Calculated properties

| Crystal | Symmetry | System | expt. | Method | Remark | Result |
|---|---|---|---|---|---|---|
| trigonal hafnium molybdenum indium nitride (HfMoInN) | P-3m1 | - | - | HSE06 | - | calculated VBM–CBM gap 0.00 eV |
| W2CuCS2 | P3m1 | on the lattice of Nb2CuCS2 | - | GGA-PBEsol | - | out-of-plane (c-axis) ρλ product 98.20 10⁻¹⁶ Ω m² |
| tetragonal tungsten germanide (WGe2) | I4/mmm | - | - | r2SCAN+rVV10 | - | cell volume per atom 15.0 A^3/atom |
| Y4Te3Se5 | Fmm2 | - | - | rev-vdW-DF2 | - | calculated VBM–CBM gap 0.00 eV |
| rhombohedral Hf2TiS3Se3 | R3 | - | - | HSE06 | doubtful: it includes the strain energy of another functional's geometry | formation energy per atom -1.54 eV per atom |
| c-BN | - | +3.6% [111] uniaxial strain | unstrained BN (F-43m): volume 5.91 Å³/atom (diffraction) | r²SCAN | - | cell volume per atom 6.1 A^3/atom |
| orthorhombic Mg4Te3Se | Amm2 | - | - | BEEF-vdW | - | calculated VBM–CBM gap 1.98 eV |
| monoclinic Ge3SiC4 | Pm | - | - | HSE06 | - | cell volume per atom 12.0 A^3/atom |